{"formula": "trigonal ZrKCsF6", "sg": "#149", "case": "(10-10)-plane biaxial strain: -1.5%", "xc": "DFT (PBEsol)", "calculated lowest direct bandgap [eV]": 6.992}
{"formula": "tetragonal MgBa2S2Br2", "sg": "#139", "case": "+2% biaxial strain in (100), no Poisson relaxation", "xc": "r2SCANh", "calculated lowest direct bandgap [eV]": 3.833}
{"formula": "trigonal Zn2Cd6SSe7", "sg": "#156", "case": "+4.5% biaxial strain in (0001), no Poisson relaxation", "xc": "HISS", "calculated lowest direct bandgap [eV]": 1.915, "energy difference ΔE with respect to the unstrained lattice [meV/atom]": 39.41, "mean in-plane stress (negative in compression) [GPa]": 4.792}
{"formula": "trigonal AlGa3SbAs3", "sg": "#156", "xc": "HSE06 hybrid DFT", "calculated lowest direct bandgap [eV]": 0.271, "G_H [GPa]": 41.89, "VRH Young's modulus [GPa]": 103.9, "stiffness matrix element C11 [GPa]": 127.3, "stiffness matrix element C12 [GPa]": 41.55, "stiffness matrix element C13 [GPa]": 28.34}
{"formula": "wurtzite zinc selenide", "case": "+3.6% [11-20]/[1-100] shear strain", "xc": "r2SCANh", "calculated lowest direct bandgap [eV]": 2.439, "experimental value": "unstrained ZnSe (wurtzite, P63mc): band gap = 2.8 eV (300 K, direct)"}
{"formula": "wurtzite aluminum phosphide", "case": "(0001)-plane biaxial strain: -0.8%", "xc": "r2SCAN50", "calculated lowest direct bandgap [eV]": 5.739, "experimental value": "unstrained AlP (zincblende, F-43m): smallest direct gap = 3.62 eV (298 K)"}
{"formula": "orthorhombic CsH2I", "sg": "#59", "xc": "DSH", "calculated lowest direct bandgap [eV]": 7.316}
{"formula": "tetragonal scheelite bismuth vanadate", "case": "(001)-plane biaxial strain: +1%", "xc": "r2SCAN+D3(BJ)-ATM", "calculated lowest direct bandgap [eV]": 2.485}
{"formula": "triclinic CdAuNaSiS2Se2", "sg": "#1", "case": "constrained to the NaAgCdSiS2Se2 lattice", "xc": "DFT (PBEsol)", "calculated lowest direct bandgap [eV]": 1.622}
{"formula": "monoclinic Ag2PdNiO4", "sg": "#10", "case": "(001)-plane biaxial strain: +2%", "xc": "BEEF-vdW", "remark": "doubtful: the gap is so narrow that the bands may be crossed or inverted", "calculated lowest direct bandgap [eV]": 0.381}
{"formula": "rhombohedral RhAgNa2Cl6", "sg": "#146", "xc": "HSE06 hybrid DFT", "calculated lowest direct bandgap [eV]": 3.533}
{"formula": "orthorhombic Pb2BaO3", "sg": "#74", "case": "constrained to the BaSn2O3 lattice", "xc": "r2SCAN meta-GGA", "calculated lowest direct bandgap [eV]": 1.825}
{"formula": "CuCNSe", "sg": "P63mc", "case": "on the lattice of CuCNS", "xc": "HSE06 hybrid DFT", "calculated lowest direct bandgap [eV]": 3.136}
{"formula": "SnTiO3", "sg": "P21/m", "case": "-2.4% biaxial strain in the (010) plane", "xc": "r2SCAN+rVV10", "calculated lowest direct bandgap [eV]": 2.321}
{"formula": "orthorhombic Na2RbH3", "sg": "#71", "case": "ε_[001] = +1.5%, uniaxial", "xc": "r2SCAN0", "calculated lowest direct bandgap [eV]": 5.108, "energy difference ΔE with respect to the unstrained lattice [meV/atom]": 0.404, "tension-positive uniaxial stress [GPa]": 0.468}
{"formula": "chalcopyrite copper gallium diselenide", "case": "under 1 GPa pressure", "xc": "r2SCAN0", "calculated lowest direct bandgap [eV]": 2.311, "experimental value": "CuGaSe2 (chalcopyrite, I-42d) at ambient pressure: band gap = 1.67 eV (direct)"}
{"formula": "CdZrF6", "sg": "Fm-3m", "xc": "DD-RSH-CAM", "calculated lowest direct bandgap [eV]": 13.23}
{"formula": "orthorhombic AlIn2ScN4", "sg": "#25", "xc": "r2SCAN+D3(BJ)-ATM", "calculated lowest direct bandgap [eV]": 1.818}
{"formula": "Sr2PdO4", "sg": "Cmmm", "xc": "HSE06 hybrid DFT", "calculated lowest direct bandgap [eV]": 2.627}
{"formula": "InAl3S4", "sg": "P63mc", "xc": "HSE06+D3(BJ)", "calculated lowest direct bandgap [eV]": 3.072, "hole effective mass (harmonic mean over directions) [m0]": 0.583, "G_H [GPa]": 23.58, "VRH Young's modulus [GPa]": 59.03, "stiffness matrix element C11 [GPa]": 112.4, "stiffness matrix element C12 [GPa]": 33.36}
{"formula": "cubic CdHe2HfF6", "sg": "#225", "case": "constrained to the CdHe2TiF6 lattice", "xc": "DSH", "calculated lowest direct bandgap [eV]": 13.67}
{"formula": "orthorhombic indium monosulfide (InS)", "sg": "#42", "xc": "HSE06+D3", "calculated lowest direct bandgap [eV]": 1.834, "experimental value": "InS (β, orthorhombic): smallest direct gap = 2.58 eV"}
{"formula": "trigonal BeSrSbH", "sg": "#156", "case": "ε_[0001] = +1.5%, uniaxial", "xc": "SOGGA11", "calculated lowest direct bandgap [eV]": 2.300}
{"formula": "monoclinic AlNaSe2", "sg": "#5", "case": "uniaxial [010] strain of +2.4%, laterally clamped", "xc": "HSE06 hybrid DFT", "calculated lowest direct bandgap [eV]": 3.746}
{"formula": "hexagonal SrLiP", "sg": "#194", "case": "constrained to the LiBaP lattice", "xc": "DFT (PBEsol)", "calculated lowest direct bandgap [eV]": 1.000}
{"formula": "triclinic In2Zn2MgSe6", "sg": "#1", "case": "(100)-plane biaxial strain: +2%", "xc": "revPBE0", "calculated lowest direct bandgap [eV]": 2.642}
{"formula": "PbZn3Se2STe", "sg": "Cm", "xc": "TPSSh", "calculated lowest direct bandgap [eV]": 2.305}
{"formula": "alpha-cristobalite silica", "xc": "DFT (PBEsol)", "calculated lowest direct bandgap [eV]": 5.551, "experimental value": "SiO2 (P42/mnm): optical gap = 8.75 eV (single crystal, 290 K, optical absorption threshold)"}
{"formula": "tetragonal beryllium telluride (BeTe)", "sg": "#136", "xc": "DFT (PBEsol)", "calculated lowest direct bandgap [eV]": 2.166, "experimental value": "BeTe (F-43m): smallest direct gap = 4.1 eV (298 K)"}
{"formula": "tetragonal Al2LiNaTe4", "sg": "#82", "xc": "mBEEF", "calculated lowest direct bandgap [eV]": 3.234}
{"formula": "hexagonal ScSeF", "sg": "#194", "xc": "DD-r2SCANH", "calculated lowest direct bandgap [eV]": 2.008}
{"formula": "HgSiN2", "sg": "I-42d", "xc": "HSE06 hybrid DFT", "calculated lowest direct bandgap [eV]": 2.364}